DFT results

Formula  Space group  System  Method  Calculated band gap [eV]  experimental value
C-type lutetium disilicate  -  -  HSE  6.6  optical gap 7.15 eV (10 K, exciton peak in synchrotron VUV luminescence excitation)
tetragonal lead(II) titanate  P4mm, no. 99  -0.8% biaxial strain in the (001) plane  PW91  1.7  -
LaIrGe3  I4mm, no. 107  +1% biaxial strain in the (001) plane  GGA-PBEsol  0.0  unstrained LaIrGe3 (I4mm): band gap 0 eV (a metal, no gap)
W2Ni3Co3  Amm2  -  GGA-PBE  0.0  -